Cl5 Cs2 I1 Sn1 in I4mm; PET-OMat-S (machine-learned potential); Debye characteristic temperature from elastic data: 111.2 K
MgZnF4 in Cmmm, (100) surface, 13.4 Å film; SevenNet-l3i5+D3(BJ) (machine-learned potential); surface energy σ: 0.6 J/m²
ilmenite-type MgGeO3, (0001) surface plane, 13.8-Å-thick slab; PBE+rVV10L; E_vac − E_CBM: 2.1 eV
Ga2 In1 O6 Sc1 in R3; r2SCANh; calculated width of the largest electronic gap close to EF: 4.325 eV; calculated highest occupied to lowest unoccupied eigenvalue gap: 4.325 eV
Cu5 W1 in P6322; EAM (force field) (remark: without LO-TO splitting); highest Γ-point phonon frequency: 264 cm⁻¹
AlB3As4 in P-43m; r2SCAN; average volume per atom: 16 Å³/atom
β-Si3N4 in P63/m, (0001) surface plane, 4.4-Å-thick slab; LDA; VBM depth below vacuum: 6.1 eV
B2 Ga1 In1 N4 in I-4, neutral B vacancy (site 2 of 2), 32-atom supercell, referenced to the pure elements; SevenNet-0 (machine-learned potential); energy of formation: 6.8 eV
O4 Si1 Sn1 in P-421m, (1 0 0) surface plane, 8.9-Å-thick slab; LDA; VBM depth below vacuum: 7.7 eV
Se7 Te1 Ti3 Zr1, nanosheet; PBE (remark: doubtful: it includes the strain energy of another functional's geometry); E_f: -1.1 eV/atom
tetragonal LaC2, (0 0 1) surface plane, 9.8-Å-thick slab; r2SCAN; calculated band gap: 0.0 eV [observed: bulk LaC2 (I4/mmm): band gap = 0 eV (a metal, no gap)]
Pt4 S7 Se1, neutral S vacancy (site 3 of 3) in a sheet, periodic cell with 36 atoms; PBEsol (remark: doubtful); VBM depth below vacuum: 6.0 eV
Cd2 Mg1 O6 Zn3 in P3m1, Al atom occupying a Cd lattice site (site 2 of 2), 1/6 substitution; PBE (remark: doubtful); substitutional energy: -4.8 eV
C1 Hf1 N1 Zr1 in R3m, (11-20) surface plane, 6.5-Å-thick slab; r2SCAN; WF: 3.3 eV
Ag5Pb2O6 in P-31m, neutral O vacancy, 26-atom cell, from the pure elements; SevenNet-l3i5 (machine-learned potential); energy of formation: 1.4 eV
Mo1 Si4 W1 in Fddd, Pb atom occupying a Mo lattice site, 1/4 substitution; WC; density of states N(E) averaged over approximately EF ± 0.4 eV: 0.336 states/eV per atom
Sc6InAlN8 in Pmmm, neutral N vacancy (next to 2 Al and 4 Sc), 32-atom cell; PBE; average outward breathing displacement of the defect's nearest neighbours: 0.086 Å; maximum atomic displacement in the host lattice: 0.119 Å
alpha-GeS, nanosheet, thickness 1 layer; optB86b-vdW; VBM depth below vacuum: 5.1 eV [observed: GeS (orthorhombic (GeS-type, Pnma)): ionisation energy = 5.7 eV (photoemission)]
S1 Sn1 in Pnma, (0 1 0) surface plane, 6.0-Å-thick slab; HSE06@PBE; VBM depth below vacuum: 5.2 eV [observed: S1 Sn1 (Pnma): ionisation energy = 4.71 eV (single crystal, 300 K, XPS)]
LaAu in Cmcm, under -0.5% of biaxial strain in the (001) plane; LDA (VWN); density of states N(E) averaged over approximately EF ± 0.4 eV: 0.825 states/eV per atom
Mo2 Ta2 W1 in C2/m, (1 0 0) surface plane, 6.5-Å-thick slab; PET-OMAD-S (machine-learned potential); surface energy σ: 3.2 J/m²
Ge1 O6 Si2 in C2; SevenNet-0 (machine-learned potential); average volume per atom: 14 Å³/atom
Ge1 Se2 Sn1, nanosheet; PBEsol; unit-cell parameter a: 4.069 Å; cell parameter along the b axis: 4.241 Å; average nearest-neighbor distance ⟨dNN⟩: 2.602 Å; separation of the outermost nuclei along the surface normal: 2.677 Å; average bond length from Se to its 3 closest atoms: 2.708 Å
MgZnSe2 in R-3m, (10-10) surface, 6.6 Å film; PBEsol; VBM depth below vacuum: 4.9 eV
L10 FePd, neutral Pd antisite on the Fe site, in-plane strain: +1.2% biaxial, plane: (001), cell size: 32 atoms, μ_Fe at the Fe-rich limit; PBE; energy of formation: 0.0 eV
Ag1 Cu1, slab model of the (001) surface, approximately 9 Å thick, with Ni on the outermost Ag sites; PBEsol; WF: 4.9 eV
rock-salt HfN in Fm-3m; r2SCAN+SOC; density of states N(E) averaged over approximately EF ± 0.2 eV: 0.298 states/eV per atom; average vF: 10.84 10⁵ m/s
AuCu3-type YIn3 in Pm-3m, (111) surface, 7.9 Å film; r2SCAN; average nearest-neighbor distance ⟨dNN⟩: 3.191 Å; z_max − z_min of the slab's atomic positions: 5.606 Å; minimum distance between any two atoms: 3.179 Å
Cd1 H2 O2, F atom occupying an O lattice site in a sheet, 1/14 substitution; r2SCAN; substitutional energy: 1.1 eV
Bi1 Cl4 Li1 in C2/m, nanosheet, 2-layer slab; LDA; E_vac − E_CBM: 4.9 eV
Al2 Ga1 Ge1 Sr2 in Pmm2, neutral Ge vacancy, periodic cell with 24 atoms; optB88-vdW; density of states N(E) averaged over approximately EF ± 0.4 eV: 0.505 states/eV per atom
In1 Sb1 Se2 Te1, nanosheet; PBEsol (remark: doubtful); VBM depth below vacuum: 5.6 eV